Simulation summary

VOF in Pna21 by r2SCAN meta-GGA → volume 10.7 Å³ per atom
diboron hexahydride (B2H6) in P21/c by r2SCAN+rVV10 → magnetic moment 0.00 μB per atom
Cs3Mn4P3Cl2 in P4/mmm by r2SCAN meta-GGA → calculated band gap 0.52 eV
Rb2ZrBr4Cl2 in I4/mmm by evGW0 from r2SCAN → least direct gap by evGW0 5.59 eV
LuB2O4F in Amm2 by r2SCAN meta-GGA → magnetic moment 0.00 μB per atom
cobalt tungsten chloride CoWCl5 in C2221 by r2SCAN+U+rVV10 → volume 24.1 Å³ per atom
Na5VO4(SO4) in P21, start: r²SCAN by GW (G0W0 from r2SCAN) → calculated band gap 7.49 eV
norsethite barium magnesium carbonate in R-3m by DFT (PBE) → magnetic moment 0.00 μB per atom
intermetallic CoIr4Al5 in R-3m by r2SCAN meta-GGA → volume 13.2 Å³ per atom
tantalum zinc boride Ta4ZnB4 in Immm by DFT (PBE) → formation energy -0.61 eV per atom
potassium barium manganese sulfide K2BaMnS4 in I-42m by DFT (PBE) → formation energy -1.11 eV per atom
LiMn2Se2S in Cc by r2SCAN meta-GGA → calculated band gap 0.00 eV
ScBN2 in I-42d by r2SCAN meta-GGA → density 4.05 g/cm³, energy above competing phases 500 meV/atom, cohesive energy 6.23 eV/atom
technetium hydride TcH2 in Fm-3m by r2SCAN meta-GGA → magnetic moment 0.00 μB per atom
intermetallic NbOs2 in P63/mmc by r2SCAN meta-GGA → magnetic moment 0.00 μB per atom
iron indium tin oxide Fe2In3Sn3O7 in R3m by r2SCAN+rVV10 → largest atomic moment 3.64 μB, magnetisation 0.24 T, lead of parallel spins over the best other order 1 meV per magnetic atom
ilmenite-type ZnMnO3 by DFT (PBE) → largest atomic moment 2.39 μB, magnetisation 0.00 T, lead of parallel spins over the best other order -9 meV per magnetic atom
intermetallic ScMn4Be8 in I4/mmm by r2SCAN meta-GGA → largest atomic moment 2.56 μB, magnetisation 0.00 T, size of the spin polarisation at Fermi level 0.0 %, lead of parallel spins over the best other order -172 meV per magnetic atom
sodium strontium yttrium iodide NaSrYI6 in P-31c by DFT (PBE) → volume 45.0 Å³ per atom
CuAlSi2P4 in I-42m by r2SCAN+rVV10 → formation energy -0.37 eV per atom
intermetallic V4FePd5 in P4/m by r2SCAN meta-GGA → density 9.25 g/cm³, cohesive energy 4.61 eV/atom, states at Fermi level 0.976 per eV per atom
iron titanium oxide FeTiO4 in I41md by r2SCAN+U → volume 10.3 Å³ per atom
boric oxide (B2O3) in P32 by r2SCAN meta-GGA → volume 7.3 Å³ per atom; vs expt.: B2O3 (P3121): volume 9.05 Å³/atom (diffraction)
LiTlSe2 in P-3m1 by r2SCAN meta-GGA → density 6.71 g/cm³, cohesive energy 2.80 eV/atom
Cs3TaTe5 in Cmc21 by r2SCAN meta-GGA → magnetic moment 0.03 μB per atom
nickel(III) oxyhydroxide (NiO(OH)) in Pmn21 by r2SCAN+rVV10 → largest atomic moment 0.95 μB, magnetisation 0.41 T, size of the spin polarisation at Fermi level 100 %, lead of parallel spins over the best other order 46 meV per magnetic atom
sodium niobium oxide (NaNbO3) in Pnma by r2SCAN meta-GGA → calculated least direct gap 2.53 eV; vs expt.: NaNbO3 (Pbcm): smallest direct gap 4.45 eV (295 K, spectroscopic ellipsometry)
intermetallic La2Ni4Zn3 in R-3m by DFT (PBE) → shear modulus 33.6 GPa, Young's modulus 90 GPa
intermetallic Li2Ir in P-3m1 by r2SCAN meta-GGA → volume 14.5 Å³ per atom
double perovskite Ba2MnReO6 by DFT (PBE) → largest atomic moment 3.97 μB, magnetisation 0.34 T, size of the spin polarisation at Fermi level 71 %, lead of parallel spins over the best other order 116 meV per magnetic atom; vs expt.: saturation moment per atom 0.391 μB
Ti2CoNi in Fm-3m by r2SCAN meta-GGA → bulk modulus 160 GPa
lutetium palladium germanide LuPdGe in Imm2 by r2SCAN meta-GGA → volume 18.5 Å³ per atom